NbNi9Sn2 in P4/mmm was studied in r2SCAN meta-GGA, where its volume equals 12 A^3/atom.
triclinic BiCu16Ga15Te16S16 in P1 was studied in r²SCANh, where its volume equals 23 A^3/atom.
tetragonal BaICl in P4/nmm was studied in r²SCAN+rVV10, where its volume equals 35 A^3/atom.
rhombohedral Ba3Au2 in R-3 was studied in r2SCAN meta-GGA, where its volume equals 38 A^3/atom.
Within GGA-PBEsol, trigonal Li9AgCd2 in P-3m1 is found to have a volume of 17 A^3/atom.
tetragonal Fe5GaGe2 in I4/mmm was studied in r2SCAN meta-GGA, where its volume equals 13 A^3/atom.
Within r2SCAN meta-GGA, hexagonal Y3Ni2In3 in P-62m is found to have a volume of 22 A^3/atom.
Within HSEsol, cubic Rb2NaCeF6 in Fm-3m is found to have a volume of 18 A^3/atom.
Within r2SCAN meta-GGA, KPt3Si in P6/mmm is found to have a volume of 18 A^3/atom.
Experimentally, YSb (Fm-3m) has a volume of 29.28 Å³/atom (diffraction). CsCl-type YSb in Pm-3m (no spin) was studied in r2SCAN meta-GGA, where its volume equals 27 A^3/atom.
tetragonal Fe2Co in I4/mmm was studied in r2SCAN meta-GGA, where its volume equals 12 A^3/atom.
Y2InSe in Cmcm was studied in r²SCAN+rVV10, where its volume equals 26 A^3/atom.
Within r2SCAN meta-GGA, monoclinic ordered GeTe0.5S0.5 in P21/m is found to have a volume of 25 A^3/atom.
Within r2SCAN meta-GGA, orthorhombic Zr3ZnO in Cmcm is found to have a volume of 17 A^3/atom.
Within GGA-PBEsol, hexagonal La23PtAl72 in P-6m2 is found to have a volume of 21 A^3/atom.
TiFeAl in Amm2 was studied in r2SCAN meta-GGA, where its volume equals 14 A^3/atom.
triclinic Cu5Cr2O10 in P-1 was studied in r²SCAN+U+rVV10, where its volume equals 12 A^3/atom.
orthorhombic Hf3AlC in Cmcm was studied in GGA-PBEsol, where its volume equals 17 A^3/atom.
Within GGA-PBEsol, tetragonal HfZr4N4 in I4/m is found to have a volume of 13 A^3/atom.
tetragonal CaZr2Ir2 in I4/mmm was studied in r2SCAN meta-GGA, where its volume equals 20 A^3/atom.
Within r²SCAN+rVV10, orthorhombic Ca3PbS4 in Pmmm is found to have a volume of 24 A^3/atom.
cubic CrNi27Si26 in Pm-3m was studied in GGA-PBEsol, where its volume equals 11 A^3/atom.
Within r²SCAN+rVV10, tetragonal In2TeSe2 in I41md is found to have a volume of 34 A^3/atom.
Within HSE06 hybrid DFT, monoclinic CaBiMg28Cr2O32 in Cm is found to have a volume of 10 A^3/atom.